DFT results

| compound | space group | theory | volume [Å³ per atom] | measured |
|---|---|---|---|---|
| In8SnBi2 | Immm, no. 71 | DFT-r2SCAN | 28.7 | - |
| Zr3RuCu | Cmcm, no. 63 | DFT-r2SCAN | 18.5 | - |
| Mn5Nb(PO4)6 | P1, no. 1 | r2SCAN+U | 12.6 | - |
| KTlSr2Cl6 | R3 | r2SCAN+rVV10 | 32.7 | - |
| Na3PaI6Br2 | C2/m, no. 12 | r2SCAN+rVV10 | 38.6 | - |
| MgGaIO6 | P-31c, no. 163 | DFT-r2SCAN | 10.9 | - |
| Sc13Al2 | P-1, no. 2 | DFT-r2SCAN | 23.7 | - |
| BiThNSe2 | P4/nmm | r2SCAN+rVV10 | 24.8 | - |
| Rb2PuTa2O7 | I4/mmm, no. 139 | r2SCAN+U | 15.1 | - |
| In | I41/acd | DFT-r2SCAN | 27.3 | In (I4/mmm): volume = 26.02 Å³/atom (diffraction) |
| AgAl8 | I4/mmm | DFT-r2SCAN | 16.1 | - |
| RbCu2(SO4)2(OH)·H2O | Cm, no. 8 | DFT-r2SCAN | 11.1 | - |
| CsPaAt6 | R-3m, no. 166 | r2SCAN+rVV10 | 50.8 | - |
| NpTe2I2 | C2/m | r2SCAN+rVV10 | 40.2 | - |
| NbV3Mo | C2/m, no. 12 | DFT-r2SCAN | 14.8 | - |
| VPd2Au2 | I4/mmm, no. 139 | DFT-r2SCAN | 15.8 | - |
| Ti2Fe3Ga | P6_3/mmc, no. 194 | DFT-r2SCAN | 13.5 | - |
| Sr2Rh3IrAs4 | P-4m2 | DFT-r2SCAN | 18.7 | - |
| MgCdS2 | R-3m | DFT-r2SCAN | 19.0 | - |
| Ca5Pd4Ag | P4/mmm, no. 123 | DFT-r2SCAN | 22.2 | - |
| PbNi6Mn2Te3O18 | P6_3/m, no. 176 | r2SCAN+U | 11.0 | - |
| Sr3AuN | Pm-3m, no. 221 | r2SCAN+rVV10 | 27.1 | - |
| CrIr2Zn | P4/mmm, no. 123 | DFT-r2SCAN | 13.6 | - |
| K-phase YSiO2N | C2/c, no. 15 | DFT-r2SCAN | 13.0 | volume = 12.93 Å³/atom (296 K, diffraction) |
| NaTl3Os2O9 | Cmcm, no. 63 | DFT-r2SCAN | 15.4 | - |
| MnNiCu2 | P4/mmm | DFT-r2SCAN | 11.9 | - |
| Ba3AlSn2O9 | P-3m1 | DFT-r2SCAN | 13.4 | - |
| Rb4AgCu3F12 | I4/mmm, no. 139 | r2SCAN+U | 14.6 | - |
| WSi | P4/nmm, no. 129 | DFT-r2SCAN | 14.0 | - |
| Ac2HfP2N6 | R-3m | DFT-r2SCAN | 14.0 | - |
| YGa2 | P6/mmm, no. 191 | DFT-r2SCAN | 20.8 | volume = 21.10 Å³/atom (diffraction) |
| Mg3Pt2 | Immm | DFT-r2SCAN | 17.7 | - |